| Compound | Symmetry | Case | measured | Method | Remark | Result |
|---|---|---|---|---|---|---|
| K2 O8 V3 | P4bm | - | ordered moment 0.72 μB (single crystal, for V, 1.6 K, single-crystal neutron diffraction) | r2SCAN+U | the magnetic order is undecided | largest atomic moment 0.66 μB; magnetisation 0.06 T; lead of parallel spins over the best other order 0.0 meV per magnetic atom |
| Sb1 Sc5 Te4 | I4/m | - | - | DFT-r2SCAN | - | bulk modulus 67 GPa |
| Ca1 Cu6 In6 | Immm | - | - | DFT-r2SCAN | - | density 8.09 g/cm³; energy above competing phases 15 meV/atom; cohesive energy 3.22 eV/atom; states at Fermi level 0.30 per eV per atom |
| magnesium metagermanate ilmenite | - | (11-26) surface plane | - | DFT-r2SCAN | - | surface energy 1.41 J/m2 |
| TiPdCu2 | Pmmn | - | - | DFT-r2SCAN | - | density 8.72 g/cm³; energy above competing phases 33 meV/atom; cohesive energy 4.45 eV/atom; states at Fermi level 0.59 per eV per atom |
| Ba2 Cu2 S3 | C2/m | - | - | r2SCAN+rVV10 | - | volume 25.4 Å³/atom |
| Fe11 Ru5 | P4/mmm | (100) surface plane | - | DFT-r2SCAN | - | surface energy 2.73 J/m2 |
| Ba4InSbO8 | Cmmm | - | - | DFT-r2SCAN | - | elongation of the equilibrium shape 1; flatness of the equilibrium shape 1.466; share of the equilibrium shape on its main form of face 41 %; mean surface energy of the equilibrium shape 0.80 J/m²; formation energy of a 5 nm particle -2.451 eV per atom; sphericity of the equilibrium shape 0.88 |
| Cd1 N1 Ni3 | Pm-3m | (100) surface plane, ISPIN = 1 | - | DFT-r2SCAN | - | surface energy 1.46 J/m2 |
| Hf1 Se1 Ta1 | P4/nmm | (001) surface plane | - | r2SCAN+rVV10 | - | surface energy 0.28 J/m2 |
| Rh4 Ru1 | I4/m | - | - | DFT-r2SCAN | - | net moment 0.00 μB/atom |
| Ca3Au5 | P-62m | (11-21) surface | - | DFT-r2SCAN | - | surface energy 0.72 J/m2 |
| LaCu3O4 | Pm-3n | (110) surface | - | RPBE | - | adsorption energy of O by RPBE 2.26 eV |
| Bi3 O7 Ru1 | C2221 | (011) surface plane | - | the study of adsorption in HSE06 (starting from r2SCAN's structures) | - | adsorption energy of OH by HSE06 0.35 eV |
| Ca2 Ga1 N1 Sn1 | P21/m | - | - | DFT-r2SCAN | - | shear modulus 34 GPa; Young's modulus 84 GPa |
| Co7 Ni1 Si16 | Fm-3m | - | - | DFT-r2SCAN | - | energy of formation -0.41 eV/atom |
| antimony nitride | P3m1 | - | - | r2SCAN+rVV10 | - | net moment 0.00 μB/atom |
| ordered Cd0.5Zn0.5GeAs2 | I-4 | - | - | DD-RSH-CAM with spin-orbit coupling | - | calculated band gap 0.71 eV |
| Al1 C1 N1 Si1 | Pmc21 | - | - | r2SCAN+rVV10 | - | volume 10.4 Å³/atom |
| Bi2 Sr1 Te4 | R-3m | - | - | DFT-HSE06 | - | energy of formation -0.71 eV/atom |
| SrMg9Al3 | C2/m | - | - | DFT-r2SCAN | - | energy of formation -0.07 eV/atom |
| Mg2ZnTe3 | Cc | (010) surface | - | DFT-r2SCAN | - | semilocal ionisation energy 5.93 eV; semilocal electron affinity 3.34 eV |
| chalcopyrite silver thiogallate | I-42d | - | bulk modulus 60 GPa (give or take 8, by high-pressure x-ray diffraction) | r2SCAN+rVV10 | - | bulk modulus 72 GPa |
| Co1 In5 Y1 | P4/mmm | - | - | DFT-r2SCAN | - | shear modulus 41 GPa; Young's modulus 104 GPa |